GW (G0W0 from PBE) predicts that BaSrZr2O6 (Amm2) has a theoretical band gap of 4.72 eV.
HSE06 gives GaB2As2P (Amm2) a theoretical band gap of 0.61 eV.
PBE0 gives Janus SnSSe (+0.5% isotropic strain within the (0001) plane) a theoretical band gap of 2.04 eV. When SnSSe (alloy, P-3m1) is measured, the band gap is 1.59 eV (nanostructure, diffuse reflectance).
r2SCAN+rVV10 gives BN (F-43m) a theoretical band gap of 4.92 eV. As measured, it has a band gap of 6.4 eV (cubic).
PBEsol gives NiCdCuAl (F-43m) (using the NiPtCuAl cell parameters) a theoretical band gap of 0.00 eV.
HSE06@PBE gives Al2SeS (P-6m2) (-3.6% isotropic strain within the (0001) plane) a theoretical band gap of 2.22 eV.
GW (G0W0 from PBE) predicts that Ge4S2SeTe (Pm) (+2% isotropic strain within the (001) plane) has a theoretical band gap of 1.12 eV.
PBE0@PBE gives InGaAl4N6 (P3m1) (5 GPa) a theoretical band gap of 3.36 eV.
GW (G0W0 from PBE) predicts that ScInGaN3 (Imm2) has a theoretical band gap of 1.88 eV.
GW (G0W0 from PBE) predicts that KNbO2S (P4mm) (+3% isotropic strain within the (001) plane) has a theoretical band gap of 2.75 eV.
GLLB-SC gives β-SiC (+2% [110] uniaxial strain) a theoretical band gap of 2.25 eV. As measured, unstrained SiC (3C, F-43m) has a band gap of 2.36 eV (300 K).
HSEsol predicts that cubic SrTiO3 (using the BaTiO3 cell parameters) has a theoretical band gap of 3.01 eV. Measurements on unstrained SrTiO3 (Pm-3m) find a band gap of 3.31 eV (powder, diffuse reflectance).
LDA gives NbAl2 (I4/mmm) (6 GPa) a theoretical band gap of 0.00 eV.
HSE03 predicts that zinc-blende SiGe (F-43m) has a theoretical band gap of 1.02 eV. As measured, Si0.5Ge0.5 (alloy, amorphous) has an optical gap of 1.45 eV (film, hydrogenated a-Si,Ge:H, about 50 at.% Ge, glow discharge, Tauc plot).
r2SCAN predicts that AlPb2TaO6 (Fm-3m) (using the ScPb2TaO6 cell parameters) has a theoretical band gap of 3.19 eV.
HSE06 gives LuBi2FeO6 (R-3) (20 GPa) a theoretical band gap of 0.00 eV.